HSE06 gives Rb₃OI (space group P6₃/mmc, no. 194) a calculated band gap of 2.1 eV.

HSEsol gives a (001) surface slab of PtCu₂ intermetallic (approximately 11 Å thick, with Ag on the outermost Cu sites) a calculated band gap of 0.0 eV.

In experiments on bulk BaPt2Sb2 (monoclinic variant of CaBe2Ge2 type, C2/m), the band gap is 0 eV (a metal, no gap). r2SCAN gives the (110) surface of BaPt2Sb2 (space group C2/m) (14.3 Å film) a calculated band gap of 0.0 eV.

SG4 predicts that Sc2Ni6Si (space group P-3m1) has a calculated band gap of 0.0 eV.

LDA predicts that a (110) surface slab of TiRu intermetallic (approximately 9 Å thick, with Ta on the outermost Ti sites) has a calculated band gap of 0.0 eV.

HSE06 gives a (010) slab of Au₂ZnAl₂ intermetallic (space group Pmmn, no. 59) (t_film = 4.3 Å) a calculated band gap of 0.0 eV.

HISS gives a (110) surface slab of LaAgCu intermetallic (thickness: approx. 8 Å, indexing: ordered cell, substitution: Y for outermost La) a calculated band gap of 0.0 eV.

r2SCAN gives a (110) slab of In₂NAs (space group Pmc2₁, no. 26) (t_film = 13.5 Å) a calculated band gap of 0.5 eV.

When GeO2 (P3221) is measured, the band gap is 6.6 eV (hexagonal, quartz type). DD-r2SCANH gives quartz-type GeO₂ a calculated band gap of 7.2 eV.

Experimentally, bulk ZnAs2 (P21/c) has a band gap of 1.05 eV (a direct gap, at an unstated temperature, from exciton absorption spectra). r2SCAN+D3(BJ)-ATM gives a (001) slab of ZnAs₂ (zinc arsenide) (space group P4₃2₁2, no. 96) (t_film = 9.7 Å) a calculated band gap of 1.3 eV.

PBEsol predicts that a (11-20) film of YAu2In (about 9 Å thick (on the ordered crystal's own axes), with Pd for the outermost Au) has a calculated band gap of 0.0 eV.

HSE06 gives the (100) surface of CaZrV2O8 (space group I-4m2) (7.0 Å film) a calculated band gap of 4.4 eV.

HSE06 gives a (112̄0) slab of Ir₇Rh₂ intermetallic (space group P3̄1m, no. 162) (t_film = 9.4 Å) a calculated band gap of 0.0 eV.

HSE06+D3 gives a nanosheet of TlCl₂Br (space group Cm, no. 8) (1-layer-thick film) a calculated band gap of 3.3 eV.

HSE03 gives a (010) slab of Ge₉C (space group Cm, no. 8) (t_film = 5.8 Å) a calculated band gap of 0.0 eV.

HSE06 gives the (110) surface of Pb3Sn2S3Se2 (space group I4mm) (11.8 Å film) a calculated band gap of 1.7 eV.

HSE06 predicts that the (010) surface of Co2Pt2Cu (space group Imm2) (5.4 Å film) has a calculated band gap of 0.0 eV.

HISS predicts that La₃InGe (lanthanum indium germanide) (space group Fmmm, no. 69) has a calculated band gap of 0.0 eV.

HSE12 predicts that a (111) slab of Nb₂Ru₆B (niobium ruthenium boride) (space group Fm3̄m, no. 225) (t_film = 4.5 Å) has a calculated band gap of 0.0 eV.

HSE06 gives a (100) slab of BaPt₂Ga₂ intermetallic (space group P4/nmm, no. 129) (t_film = 6.7 Å) a calculated band gap of 0.0 eV.

r2SCAN gives Ti2CO (space group I41/amd) a calculated band gap of 0.0 eV.

HSE06 gives a (001) slab of Sr₃SeTe₂ (space group Immm, no. 71) (t_film = 20.6 Å) a calculated band gap of 2.1 eV.

HSE06 gives the (101) surface of CaCo2Sb2 (space group I4/mmm) (11.8 Å film) a calculated band gap of 0.0 eV.

HSE06 gives a (010) slab of Ba₂IrO₃ (barium iridium oxide) (space group Immm, no. 71) (t_film = 8.0 Å) a calculated band gap of 0.0 eV.